Within PET-OMAD-S (machine-learned potential), Ti2MoWCN (Pmm2, #25) (2:2 superlattice) is found to have an energy of formation of -0.71 eV/atom. A sheet of MgCl2 (two layers, parallel, Cl over Cl) was studied in PBE+D3(BJ), where its ionization energy equals 8.23 eV. Within PBE, TaNbO4F2 (Pmmm, #47) (3:3 superlattice) is found to have a volume of 15.5 Å³/atom. As measured, MoO3 (Pnma) has a volume of 12.69 Å³/atom (diffraction). MoO3 (P4/nmm, #129) was studied in PBEsol, where its volume equals 14.0 Å³/atom.